DFT results

BiSbTe3, sheet | SevenNet-0 (machine-learned potential) (remark: without LO-TO splitting) | highest zone-center phonon frequency: 157 cm⁻¹
GaAlN2 in P3m1, -1% biaxial strain in the (11-20) plane | PBE+D3 (remark: without LO-TO splitting) | highest zone-center phonon frequency: 715 cm⁻¹
α-LiAlO2, under uniaxial strain of +2.4% in the [1-100] direction, other dimensions fixed | CHGNet 0.3.0+D3(BJ) (machine-learned potential) (remark: without LO-TO splitting) | highest zone-center phonon frequency: 615 cm⁻¹
tiemannite (HgSe), biaxial ε_∥ = +0.75%, (001) plane | r2SCAN meta-GGA (remark: without LO-TO splitting) | highest zone-center phonon frequency: 116 cm⁻¹ [experiment: unstrained HgSe (F-43m): highest zone-centre phonon 133 cm⁻¹ (90 K, Raman scattering)]
cubic Laves phase HfNi2 | vdW-DF-cx (remark: without LO-TO splitting) | highest zone-center phonon frequency: 372 cm⁻¹
Ni2BiBr in P-4m2, tetragonal | PET-OMat-S (machine-learned potential) (remark: without LO-TO splitting) | highest zone-center phonon frequency: 220 cm⁻¹
Li2MgSb in P6_3/mmc, hexagonal | PET-MAD-S 1.6 (machine-learned potential) (remark: without LO-TO splitting) | highest zone-center phonon frequency: 360 cm⁻¹
anatase (TiO2), under +3% shear between [100] and [001] | GFN1-xTB (tight binding) (remark: without LO-TO splitting) | highest zone-center phonon frequency: 546 cm⁻¹ [experiment: unstrained TiO2 (anatase, I41/amd): highest zone-centre phonon 639 cm⁻¹ (powder, Raman)]
Pb3ZrTi2O9 in Cmm2, orthorhombic, at a pressure of 5 GPa | GGA-PBE (remark: without LO-TO splitting) | highest zone-center phonon frequency: 766 cm⁻¹
marcasite-type RuSb2, biaxial ε_∥ = -2%, (001) plane | r2SCAN meta-GGA (remark: without LO-TO splitting) | highest zone-center phonon frequency: 264 cm⁻¹
SrC2-I, under uniaxial strain of +3% in the [110] direction, other dimensions fixed | GGA-PBEsol (remark: without LO-TO splitting) | highest zone-center phonon frequency: 1838 cm⁻¹ [experiment: unstrained SrC2 (I4/mmm): highest zone-centre phonon 1852 cm⁻¹ (Raman)]
Cu2NiAg in F-43m, cubic | DFT-LDA (remark: without LO-TO splitting) | highest zone-center phonon frequency: 244 cm⁻¹